Calculated properties

With PBEsol, we obtain for Co₄B₃ (space group C2/c) (+1.5% [010] uniaxial strain) a net moment of 0.1 μB per atom.
Calculations on CdCoO2 (space group Pmmm) with MS2 yield a net moment of 0.0 μB per atom.
Calculations on NaVS₂ (space group C2/m) ((001) in-plane biaxial strain of +1.5%) with PBEsol yield a net moment of 0.0 μB per atom.
With LDA, we obtain for Cr₂PBr₂I (space group Pmm2) a net moment of 1.0 μB per atom.
With r2SCAN, we obtain for tetrataenite (NiFe) a net moment of 1.7 μB per atom. Experimentally, Fe0.5Ni0.5 (alloy, Fm-3m) has a saturation moment per atom of 1.56 μB (single crystal, 300 K, disordered, volume magnetization).
With PW91, we obtain for HFeSe₂ (space group Pnnm) (+2.4% biaxial (001) strain at constant perpendicular cell length) a net moment of 0.3 μB per atom.
Calculations on CuFePt₂F₁₂ (space group P1̄) (-2.25% [100] uniaxial strain) with PBEsol yield a net moment of 0.3 μB per atom.
Calculations on Fe2PdNi (space group P4/mmm) (+3% biaxial strain in the (001) plane) with revTPSS yield a net moment of 1.7 μB per atom.
Calculations on Ag₂Mn₉O₁₉ (space group C2/m) with PBE+U yield a net moment of 0.9 μB per atom.
With PBE, we obtain for Fe4Co3Ni (space group Cmmm) (-1.5% biaxial strain in the (001) plane) a net moment of 2.1 μB per atom.
With WC, we obtain for NiAu₄ (space group Im3̄m) (fixed NiHg₄ cell) a net moment of 0.0 μB per atom.
Calculations on Mn₂PtNi (space group Cmmm) with PBEsol yield a net moment of 2.1 μB per atom.
Calculations on LuVHg (space group Fmm2) (-1% biaxial strain in the (010) plane) with vdW-DF-cx yield a net moment of 0.0 μB per atom.
Calculations on Mn3CuAu2Sn2 (space group Amm2) (+2% uniaxial strain along [100]) with rSCAN yield a net moment of 1.5 μB per atom.
With PBE+U, we obtain for Ca₅HfMn₄O₁₅ (space group R3̄m) a net moment of 0.0 μB per atom.
Calculations on VNiSi (space group F4̄3m) with r2SCAN yield a net moment of 0.3 μB per atom.
With PBE, we obtain for D03 triiron silicide a net moment of 1.3 μB per atom. Experiment gives it a saturation moment per atom of 1.15 μB (D0_3, polycrystal, 300 K, MPMS magnetometry).
Calculations on cubic perovskite strontium cobaltite ((001) in-plane biaxial strain of -2.4%) with HSE06 yield a net moment of 0.4 μB per atom. In the lab, unstrained SrCoO3 (cubic perovskite, Pm-3m) shows a saturation moment per atom of 0.5 μB.
With PBEsol, we obtain for cubic double perovskite Sr₂MnMoO₆ a net moment of 0.1 μB per atom.
With PBE+U, we obtain for Sr₃MnRuO₆ (space group R3̄c) a net moment of 0.3 μB per atom.
Calculations on CoPd (space group Cmmm) with PW91 yield a net moment of 1.1 μB per atom. As measured, CoPd (phase not stated) has a saturation moment per atom of 1.16 μB.
Calculations on FePtMn (space group Imm2) with PBE+rVV10L (remark: not the ground state) yield a net moment of 2.3 μB per atom.
Calculations on cubic cobalt(II) oxide (space group Fm3̄m) (fixed FeO cell) with LDA yield a net moment of 1.5 μB per atom.
Calculations on Mn₂Co₂N (space group Cmmm) with PBE yield a net moment of 1.3 μB per atom.
Calculations on Ti2MnFe (space group P4/mmm) (+1.5% biaxial strain in the (001) plane) with PBE+D2 yield a net moment of 0.1 μB per atom.
Calculations on Fe₃Co₂Ni₇ (space group P4̄m2) with PBEsol yield a net moment of 1.3 μB per atom.
With PBE, we obtain for IrSnO₄ (space group Cmmm) ((100) in-plane biaxial strain of +2%) a net moment of 0.1 μB per atom.
With PBEsol, we obtain for Ti₅VO₁₀ (space group Amm2) ((001) in-plane biaxial strain of +2%) a net moment of 0.2 μB per atom.
Calculations on Fe₃Pt₄Ni₅ (space group Amm2) with PBEsol yield a net moment of 1.2 μB per atom.
With PBEsol, we obtain for RhCo₂Ni (space group P3m1) a net moment of 1.1 μB per atom.
With PBEsol, we obtain for Cu₂MnSnTe₄ (space group I4̄2m) (4 GPa) a net moment of 0.5 μB per atom.
With PBEsol, we obtain for CoRuCu (space group P3m1) (remark: doubtful) a net moment of 0.5 μB per atom.